{"formula": "Cs2Tl2NiPdSe4", "sg": "Pmm2", "xc": "PBEsol", "enthalpy of formation [eV per atom]": -0.56}
{"formula": "Ge3Pb4C5", "sg": "P3m1, #156", "xc": "r2SCAN", "D_calc [g/cm^3]": 8.533, "mean nearest-neighbour distance [Å]": 2.155, "a [Å]": 3.128, "unit-cell parameter c [Å]": 25.42, "average first-shell bond length around the Pb site [Å]": 2.813}
{"formula": "sodium gold telluride (NaAuTe2)", "sg": "C2/m, #12", "case": "(001) in-plane biaxial strain of -1%", "xc": "r2SCAN", "V/N [Å^3/atom]": 31.3}
{"formula": "FeN3O3Br", "sg": "P63mc, #186", "case": "3 GPa", "xc": "r²SCAN+rVV10", "theoretical bandgap energy [eV]": 1.38}
{"formula": "iron titanium oxide (Fe2TiO4)", "sg": "Fd-3m, #227", "xc": "PBEsol", "theoretical bandgap energy [eV]": 0.00, "experimental value": "band gap 2.2 eV"}
{"formula": "Rh6CuNiAl4 intermetallic", "sg": "I4/mmm, #139", "case": "+2.4% biaxial (001) strain at constant perpendicular cell length", "xc": "PBEsol", "remark": "doubtful", "energy relative to the unstrained structure [meV/atom]": 20.56}
{"formula": "tungsten titanium tin selenide (WTiSn2Se8)", "sg": "C2/m, #12", "case": "(001) in-plane biaxial strain of -0.5%", "xc": "r2SCAN", "first-shell Sn bond distance (max.) [Å]": 2.745, "lattice strain perpendicular to the (001) planes [%]": 0.231}
{"formula": "GaAl3SbAs3", "sg": "P3m1, #156", "xc": "PBEsol", "bulk elastic modulus [GPa]": 65}
{"formula": "copper indium tin antimonide (Cu4InSn2Sb)", "sg": "I4/mmm, #139", "xc": "PBEsol", "density of states within about 0.2 eV of the Fermi energy [states/eV per atom]": 0.442}
{"formula": "CoPt3", "sg": "P4/nmm", "xc": "PET-OMat-S (machine-learned potential)", "remark": "without LO-TO splitting", "highest-frequency Γ mode without LO–TO splitting [cm^-1]": 227}
{"formula": "BaSrTiRuO6", "sg": "F-43m", "xc": "rVV10", "density of states within about 0.2 eV of the Fermi energy [states/eV per atom]": 0.234, "spin polarization around the Fermi energy [%]": -88.85, "largest single-site spin moment (m_max) [μ_B]": 1.381}
{"formula": "URhIn intermetallic", "sg": "P-62m, #189", "case": "(0001) in-plane biaxial strain of +1%", "xc": "PBEsol", "a [Å]": 7.191, "unit-cell parameter c [Å]": 4.051, "D_calc [g/cm^3]": 12.52, "mean nearest-neighbour distance [Å]": 2.799, "minimum first-shell distance around U [Å]": 2.961, "first-shell U bond distance (max.) [Å]": 3.306}
{"formula": "MnFe8Ni3", "sg": "Pmmm", "case": "on the lattice of MnFe8Pd3", "xc": "PBEsol", "bulk elastic modulus [GPa]": 106}
{"formula": "titanium palladium nickel germanide (TiPd2NiGe2)", "sg": "P-4m2, #115", "xc": "r2SCAN", "V/N [Å^3/atom]": 15.1}
{"formula": "SeO2", "sg": "Pmc21, #26", "xc": "rev-vdW-DF2", "remark": "doubtful: it relaxed to a cell whose proportions differ from the given one's by over 8%", "theoretical minimum direct energy gap [eV]": 3.627}
{"formula": "VAu intermetallic", "sg": "P21/m, #11", "xc": "r2SCAN", "remark": "doubtful", "density of states within about 0.2 eV of the Fermi energy [states/eV per atom]": 0.694, "average band velocity magnitude at E_F [10⁵ m/s]": 3.494}
{"formula": "LuSc5Se4O4", "sg": "P-1, #2", "xc": "MACE-MPA-0 (machine-learned potential)", "polycrystalline shear modulus in the Voigt-Reuss-Hill approximation [GPa]": 25.00, "VRH Young's modulus [GPa]": 66.30, "isotropic Poisson ratio (VRH)": 0.326, "longitudinal wave speed c_L in a polycrystal [km/s]": 4.226, "transverse sound velocity v_t of the polycrystalline aggregate [km/s]": 2.148, "Debye temperature (elastic) [K]": 278.4}
{"formula": "copper indium bismuth antimonide (Cu6In2BiSb)", "sg": "P-6m2, #187", "xc": "r2SCAN", "V/N [Å^3/atom]": 17.9}
{"formula": "SiI4", "sg": "I-43m, #217", "xc": "HSE06+D3", "threshold energy for strong absorption (10 per micrometer) [eV]": 4.554, "R at 589 nm [%]": 8.776, "refractive index at 589 nm": 1.842, "extinction coefficient k at 589 nm": 0.000, "refractive index at 193 nm": 2.672, "extinction coefficient k at 193 nm": 1.064}
{"formula": "Ti2VS2Se4", "sg": "P3m1, #156", "case": "using the Nb2VS2Se4 cell parameters", "xc": "rev-vdW-DF2", "mean nearest-neighbour distance [Å]": 2.500, "mean Ti-site bond distance (CN = 6) [Å]": 2.546}
{"formula": "C12H10Cl2ZnN2O4", "sg": "P-1, #2", "xc": "LDA", "remark": "doubtful", "hole eff. mass (directional harmonic avg.) [m_e]": 1.416}
{"formula": "calcium molybdenum oxide (CaMoO4)", "sg": "I41/a, #88", "case": "16 GPa", "xc": "r2SCAN", "V/N [Å^3/atom]": 11.4, "experimental value": "CaMoO4 (I41/a) at ambient pressure: volume 12.99 Å³/atom (298 K, diffraction)"}
{"formula": "niobium tin vanadium sulfide (Nb2SnVS8)", "sg": "Pmm2, #25", "xc": "HSE06+D3(BJ)", "remark": "doubtful: the cells may be in different spin or electronic states, so their differences needn't come from the stated change", "total magnetic moment per atom [μB/atom]": 0.09}
{"formula": "Ag4CuAl5", "sg": "P4/mmm", "xc": "BLYP", "density of states within about 0.2 eV of the Fermi energy [states/eV per atom]": 0.367}
{"formula": "Hg2SO4", "sg": "P2/c, #13", "case": "-2.4% strain along [010], no Poisson relaxation", "xc": "rev-vdW-DF2", "energy relative to the unstrained structure [meV/atom]": 1.847, "tension-positive uniaxial stress [GPa]": -1.085}
{"formula": "C22H24S2", "sg": "P-1, #2", "xc": "r²SCAN+D3(BJ)", "remark": "doubtful", "hole eff. mass (directional harmonic avg.) [m_e]": 3.386}
{"formula": "Sn6GeC5", "sg": "P3m1, #156", "xc": "HSE06", "theoretical bandgap energy [eV]": 0.00}
{"formula": "C6N12O16", "sg": "P21/c, #14", "case": "3 GPa", "xc": "DD-PBE0", "theoretical minimum direct energy gap [eV]": 5.388}
{"formula": "Rh3Au intermetallic", "sg": "Cmmm, #65", "case": "using the Pt3Au cell parameters", "xc": "LDA", "theoretical bandgap energy [eV]": 0.00}
{"formula": "hafnium selenide (HfSe2)", "sg": "Pca21, #29", "xc": "TASK", "hole eff. mass (directional harmonic avg.) [m_e]": 0.314}
{"formula": "magnesium zinc cadmium oxide (Mg2ZnCdO4)", "sg": "P-1, #2", "xc": "HSE06", "theoretical bandgap energy [eV]": 3.09}
{"formula": "hafnium palladium silicide (Hf2PdSi2)", "sg": "P4/mbm, #127", "xc": "SevenNet-l3i5 (machine-learned potential)", "elastic stiffness constant C44 [GPa]": 83.55, "isotropic Poisson ratio (VRH)": 0.308, "longitudinal wave speed c_L in a polycrystal [km/s]": 4.821, "transverse sound velocity v_t of the polycrystalline aggregate [km/s]": 2.537, "Debye temperature (elastic) [K]": 330.6}